DFT results

SnAl2HfO6 [P4/mmm] by GGA-PBE → frequency of the lowest Γ-point optical mode (negative values denote imaginary frequencies) -217.6 cm⁻¹
TaVO5 (tantalum vanadium oxide) [Cmmm, no. 65], at 3 gigapascals by r²SCAN (remark: doubtful: the gap is so narrow that the bands may be crossed or inverted) → theoretical band gap Eg 0.03 eV
HfZr2Ni3 intermetallic [Amm2, no. 38], +3.6% strain applied along the [100] axis by GGA-PBE → d_max from Zr to its first coordination shell 2.734 angstrom, avg. transverse strain εT -1.392 %
Re2 S3 Se1 [P3m1, no. 156] by GGA-PBE (remark: doubtful: it includes the strain energy of another functional's geometry) → heat of formation -0.24 eV atom⁻¹
hexagonal cadmium sulfide by PBE+D3(BJ) → second-order elastic constant C44 13.67 GPa, ν_VRH 0.378, longitudinal sound velocity vl (polycrystalline) 4.103 km s⁻¹, shear sound speed (polycrystalline) 1.817 km s⁻¹, Debye temperature ΘD from the average sound velocity 208.9 K; vs experiment: C44 = 14.3 GPa (wurtzite, single crystal, isothermal, static bending and torsion), Poisson's ratio = 0.38 (hexagonal, 293 K, polycrystal average from single-crystal data), longitudinal speed of sound = 4.5 km/s (300 K), transverse speed of sound = 1800 m/s, or 1.8 km/s (hexagonal, point group 6mm, single crystal, shear mode), Debye temperature = 215 K (wurtzite, calorimetric, low-temperature limit)
Cd2 S1 Se1 [P-4m2, no. 115], biaxial ε∥ = +1.5%, (001) plane by vdW-DF-cx → cell volume per atom 27.4 Å³/atom
FeNiB2 [Amm2], +2% uniaxial strain along [010], other dimensions held by vdW-DF-C09 → density of states within about 0.2 eV of the Fermi energy 0.460 states/eV per atom, Fermi velocity averaged over the Fermi surface 2.994 10⁵ m/s, spin polarisation of the electronic states near the Fermi level 4.76 %, highest spin magnetic moment among all atomic sites 0.968 μ_B
Al1 As1 In2 Sb2 [P3m1, no. 156], biaxial ε∥ = +1.2%, (0001) plane by GGA-PBEsol → cell volume per atom 30.9 Å³/atom
BaAl2SnO6 (barium aluminum tin oxide) [R32, no. 155], at 4.5 gigapascals by GGA-PBE → CBM effective mass 0.19 m_0
Sn2SeCTe5 [P3m1] by rev-vdW-DF2 → density 6.415 g/cm^3, nearest-neighbor distance averaged over all atoms 2.855 angstrom, a 4.116 angstrom, lattice parameter c 17.05 angstrom
TiW6 [Fmmm] by PET-OMAD-S (machine-learned potential) → cell volume per atom 15.7 Å³/atom
La2RuCuSb4 (lanthanum ruthenium copper antimonide) [P-4m2, no. 115], biaxial ε∥ = -0.5%, (100) plane by GGA-PBE → cell volume per atom 25.4 Å³/atom
TiNiSi (titanium nickel silicide) [P-62m, no. 189] by r²SCAN → cell volume per atom 13.0 Å³/atom; vs experiment: TiNiSi (Pnma): volume = 13.19 Å³/atom (diffraction)
rock salt sodium bromide by WC → theoretical band gap Eg 3.96 eV; vs experiment: band gap = 7.1 eV
S4 Si1 Zr1 [Cmmm, no. 65] by LDA → heat of formation -1.08 eV atom⁻¹
WVTe4 (tungsten vanadium telluride), 2D slab, in the unit cell of WMoTe4 by GGA-PBEsol (remark: doubtful) → work function Φ 4.85 eV
Na3PaF8 [I4/mmm], +2.4% uniaxial strain along [001] by GGA-PBEsol (remark: doubtful: two programs disagree under PBEsol) → orientationally averaged effective hole mass (harmonic average) 3.163 m_0
PZT 50/50 (Pb2ZrTiO6) [R3m, no. 160] by r²SCAN → orientationally averaged effective hole mass (harmonic average) 0.666 m_0
Al4As3Sb [Cm] by GFN1-xTB (tight binding) → cell volume per atom 22.5 Å³/atom
BaSrCa2Sn2 intermetallic [Pmn2_1, no. 31], strained +1.8% in shear between [001] and [100] by HSE06@PBE (remark: doubtful: the step to a band edge, which was taken from another method's bands, may not hold here) → theoretical Eg^dir 0.591 eV
As1 Ga6 P4 Sb1 [Cm, no. 8], in the unit cell of In6P4SbAs by GFN1-xTB (tight binding) → frequency of the lowest Γ-point optical mode (negative values denote imaginary frequencies) 62.64 cm⁻¹
NaGe2 (sodium germanide) [P-3m1, no. 164] by GGA-PBEsol → second-order elastic constant C13 15.50 GPa, second-order elastic constant C33 32.30 GPa, second-order elastic constant C44 10.27 GPa, ν_VRH 0.274, longitudinal sound velocity vl (polycrystalline) 3.699 km s⁻¹, shear sound speed (polycrystalline) 2.064 km s⁻¹
Ni3Cu3InBi [Pm] by SevenNet-l3i5 (machine-learned potential) (remark: doubtful: it relaxed to a cell whose proportions differ from the given one's by over 8%) → cell volume per atom 14.5 Å³/atom
PbMnTe2 (lead manganese telluride) [C2/m, no. 12] by GGA-PBE → heat of formation -0.22 eV atom⁻¹
α-sodium aluminate by LDA+U → theoretical band gap Eg 5.19 eV
cubic strontium titanate, at 6 gigapascals by GGA-PBEsol → CBM effective mass 0.52 m_0; vs experiment: SrTiO3 (Pm-3m): electron mass = 1.5 mₑ (a cyclotron mass, at a low temperature, by quantum oscillations, on electron-doped single crystals)
NiSnO3 [R3c] by revPBE (remark: doubtful: it includes the strain energy of another functional's geometry) → heat of formation -1.13 eV atom⁻¹
WNbSe4 (tungsten niobium selenide) [P-6m2, no. 187] by optB88-vdW → density of states within about 0.2 eV of the Fermi energy 0.465 states/eV per atom
L12 Pt3Sn [Pm-3m, no. 221] by PW91 → cell volume per atom 16.9 Å³/atom; vs experiment: volume = 16.00 Å³/atom (diffraction)
ZnO [F-43m], +1% biaxial strain in the (111) plane by GGA-PBE → a 4.637 angstrom, density 5.422 g/cm^3, nearest-neighbor distance averaged over all atoms 2.005 angstrom, shortest O–neighbor distance in the first coordination shell 2.005 angstrom, d_max from O to its first coordination shell 2.009 angstrom, out-of-plane strain ε⊥ for the (111) orientation -0.809 %; vs experiment: unstrained ZnO (zinc-blende, F-43m): a = 4.47 Å; unstrained ZnO (zincite, P63mc): density = 5.606 g/cm³
IrInP (iridium indium phosphide) [F-43m, no. 216], in the unit cell of IrInAs by LDA → density of states within about 0.2 eV of the Fermi energy 0.531 states/eV per atom, Fermi velocity averaged over the Fermi surface 5.658 10⁵ m/s
Cs2Zn3N2Te [P6/mmm] by HSE06@PBE → theoretical band gap Eg 1.34 eV